formula, symmetry, case, theory, remark, result, experiment
Ag8GeS6, Pna21, on the r2SCAN structure, B3LYP, -, calculated least direct gap 1.88 eV, "band gap = 1.39 eV (single crystal, photocurrent quantum yield spectra)"
pseudowollastonite-type strontium metasilicate, -, -, rev-vdW-DF2, -, volume 15.0 Å³ per atom, "volume = 14.92 Å³/atom (293 K, diffraction)"
rutile-type osmium(IV) oxide, -, -, PBE0, in its own antiferromagnetic order, net magnetic moment 0.00 μB per atom, -
hexagonal Sc3In, -, -, SCAN, -, formation energy -0.41 eV per atom, -